Calculated properties

Task: estimate the PBEsol result for MnSiN2 in Cm (-3% uniaxial strain along [001]).
Answer: computed band gap 0.00 eV
As measured, unstrained MnSiN2 (Pna21) has a band gap of 3.5 eV (powder, diffuse reflectance).

Q: What does PBE+D3(BJ) give for Y$_{2}$OSeTe in R3m (lattice parameters set to Bi$_{2}$OSeTe values)?
A: The computed band gap is 0.66 eV.

Task: estimate the r2SCAN result for Ta$_{2}$WN$_{3}$ in P$\bar{6}$2m.
Answer: computed band gap 0.00 eV

Q: What does PBE0 give for Sn$_{3}$ZnO$_{4}$ in C2/m?
A: The computed band gap is 2.23 eV.

Task: estimate the SCAN result for C49 titanium digermanide.
Answer: computed band gap 0.00 eV
As measured, TiGe2 (Fddd) has a band gap of 0 eV (metallic, no gap).

Task: estimate the LDA result for Bi4SbO4I in C2/m.
Answer: computed band gap 0.00 eV

Q: What does HSE06@PBE give for rutile SnO2 in P42/mnm?
A: The computed band gap is 2.82 eV.
When it is measured, the band gap is 3.5 eV (approximate).

Task: estimate the GW (G0W0 from PBE) result for CdI2-type tin diselenide.
Answer: computed band gap 0.82 eV
Measurements on it find a band gap of 1.0 eV (CdI2 type (C6), indirect).

Task: estimate the PBEsol result for RuMo$_{7}$ in P2/m.
Answer: computed band gap 0.00 eV

Task: estimate the HSE06@PBE result for SbAlP$_{2}$ in Cm.
Answer: computed band gap 0.85 eV

Q: What does PBE give for RhIrNiAl in R3m?
A: The computed band gap is 0.00 eV.

Task: estimate the PBE+SOC result for ordered NbAs$_{0.5}$P$_{0.5}$ in Imm2 (+1% isotropic strain within the (100) plane).
Answer: computed band gap 0.00 eV

Q: What does PBE give for BaSnO$_{2}$ in P4mm (-2.25% isotropic strain within the (001) plane)?
A: The computed band gap is 1.13 eV.

Task: estimate the PBEsol result for Cr$_{3}$VSi$_{4}$ in R3.
Answer: computed band gap 0.00 eV

Task: estimate the HSE06@PBE result for Mg2ZnO3 in I4/mmm (+3% shear strain between [001] and [110]).
Answer: computed band gap 4.31 eV

Q: What does HSE06@PBE give for high quartz (silica) ((10$\bar{1}$0) biaxial strain, ε$_{∥}$ = +3%, ε$_{⊥}$ = 0)?
A: The computed band gap is 7.00 eV.
When unstrained SiO2 (amorphous, fused silica) is measured, the band gap is 9.0 eV (298 K).